Simulation summary

rSCAN run on ZrSSe (space group P-3m1), 2D sheet, N = 4 layers finished: ionization energy = 6.1 eV
r²SCAN run on Li2CSe3 (space group P6_3/mcm), boron replacing carbon, B doping level: 16.7% finished: lattice parameter a = 6.163 angstrom, c lattice constant = 6.924 angstrom, average distance from the impurity site to the 3 nearest atoms = 1.952 angstrom, volumetric strain based on volume per atom = 0.710 %
PET-OMat-S (machine-learned potential) run on WSiC2 (space group P6_3mc), neutral tungsten-site vacancy, relative to the pure elements, supercell of 32 atoms finished: defect formation energy = 2.4 eV
PW91 run on CoFeCaAs2 (space group I-4m2) finished: D(E) averaged from about 0.2 eV below to about 0.2 eV above EF = 0.541 states/eV per atom
PBE run on hexagonal α-aluminium sulphide, arsenic replacing sulfur (site 2 of 3), site fraction 1/18 finished: calculated maximum gap around the Fermi energy = 1.401 eV, calculated gap between the highest occupied and lowest unoccupied levels = 0.626 eV [experimental value: undoped Al2S3 (α, P61): band gap = 4.1 eV (300 K)]
SevenNet-l3i5 (machine-learned potential) run on awaruite (FeNi3) finished: cell volume per atom = 11 Å³ per atom [experimental value: volume = 11.14 Å³/atom (diffraction)]
PBE run on Ni3CoSi8 (space group Pm-3m), silver replacing nickel, site fraction 1/6 finished: D(E) averaged from about 0.4 eV below to about 0.4 eV above EF = 0.279 states/eV per atom
PBEsol run on SnCa (space group Cmcm) finished: cell volume per atom = 29 Å³ per atom
HSE06 run on Al5P2As2Sb (space group Imm2), (010) surface, 4.0 Å film finished: calculated min. direct gap = 2.074 eV
PBE+SOC run on fcc ruthenium metal(0 0 1), 7.5 Å thick film finished: D(E) averaged from about 0.2 eV below to about 0.2 eV above EF = 1.372 states/eV per atom
revPBE+D3(BJ) run on HInO2(1 1 0) (space group Pmn2_1), 13.6 Å thick film finished: ionization energy = 6.3 eV
LDA run on BiSbSeTe2 (space group Pm), 2D sheet, 1-layer (remark: doubtful) finished: electron affinity χ = 4.9 eV
r²SCAN run on antifluorite K2O (space group Fm-3m), (110) surface, 6.7 Å film finished: surface energy = 0.4 J/m^2
r²SCAN run on Re2WO9 (space group P4/mmm) finished: D(E) averaged from about 0.4 eV below to about 0.4 eV above EF = 0.152 states/eV per atom
SCC-DFTB (tight binding) run on Ag (elemental silver), (1 1 1) face, 4.8 Å thick film finished: surface energy = 1.0 J/m^2 [experimental value: Ag (Fm-3m): mean surface energy = 1.14 J/m²]
PBE run on CuSr2AsO6 (space group Fm-3m), indium replacing arsenic, site fraction 1/4 (remark: doubtful) finished: D(E) averaged from about 0.4 eV below to about 0.4 eV above EF = 0.538 states/eV per atom
PET-OMat-S (machine-learned potential) run on Ga3N2As(1 0 0) (space group I-4m2), 3.5 Å thick film finished: surface energy = 0.4 J/m^2
PBE0 run on CdHfO3 (cadmium hafnate) (space group R3c), indium replacing hafnium, site fraction 1/6 (remark: doubtful: the moment doesn't fit the electron count, so bands are partly filled on this k-mesh) finished: calculated maximum gap around the Fermi energy = 3.602 eV, calculated gap between the highest occupied and lowest unoccupied levels = 0.000 eV, total magnetization of the cell = 0.777 Bohr magnetons, maximum atom-resolved spin moment = 0.167 Bohr magnetons
PBE run on Sn2TiSr2BaO9 (space group P-3m1) finished: elastic stiffness coefficient c44 = 88.80 GPa, highest Γ-point phonon frequency of the simulation cell = 753.6 cm⁻¹, ν_VRH = 0.248, longitudinal sound speed in the polycrystalline material = 6.654 km/s, transverse acoustic velocity vT in polycrystalline form = 3.854 km/s, Debye temperature ΘD from the average sound velocity = 533.8 K
PBEsol run on Co2InNa3O6 (space group C2/m) finished: conduction-band effective mass = 1.97 m0
PET-OMAD-S (machine-learned potential) run on rock-salt AlAs (space group Fm-3m), (001) surface, 5.2 Å film finished: surface energy = 0.3 J/m^2
r²SCAN run on Mn2BaSb2 (space group I4/mmm), neutral hydrogen interstitial, 25-atom simulation cell finished: total magnetization of the cell = 1 Bohr magnetons, maximum atom-resolved spin moment = 4.157 Bohr magnetons
rVV10 run on α-germanium monoselenide finished: calculated maximum gap around the Fermi energy = 0.836 eV, calculated gap between the highest occupied and lowest unoccupied levels = 0.836 eV [experimental value: band gap = 1.16 eV (orthorhombic)]
PBEsol run on TaLaBa2O6 (space group C2/m) (remark: doubtful: it includes the strain energy of another functional's geometry) finished: formation energy per atom = -3.3 eV/atom
PW91 run on Ti4WC5 (space group R-3m), phosphorus replacing carbon (site 2 of 3), P doping level: 20% finished: D(E) averaged from about 0.4 eV below to about 0.4 eV above EF = 0.364 states/eV per atom
vdW-DF-cx run on Ge2TeSe (space group Pmc2_1), 2D sheet, 1-layer (remark: doubtful) finished: electron affinity χ = 3.6 eV
CHGNet 0.3.0 (machine-learned potential) run on ZrCoH3 (zirconium cobalt trihydride) (space group Cmcm) finished: cell volume per atom = 8 Å³ per atom
PBE run on GaInO3(10-11) (space group R-3), 8.6 Å thick film (remark: doubtful: it includes the strain energy of another functional's geometry) finished: surface energy = 1.5 J/m^2
PBEsol run on Pt4P7Sb (space group R3), tin replacing phosphorus (site 2 of 3), Sn doping level: 14.3% finished: calculated gap between the highest occupied and lowest unoccupied levels = 0.000 eV
r²SCAN run on PdSe2 (palladium diselenide) (space group Pa-3) finished: cell volume per atom = 20 Å³ per atom [experimental value: PdSe2 (Pbca): volume = 21.20 Å³/atom (diffraction)]
EAM (force field) run on Mo2Co (space group I4/mcm), (101) surface, 9.2 Å film finished: surface energy = 2.3 J/m^2
PBEsol run on Ni6SiSe2 (space group I4mm), (100) surface, 3.5 Å film finished: D(E) averaged from about 0.2 eV below to about 0.2 eV above EF = 1.088 states/eV per atom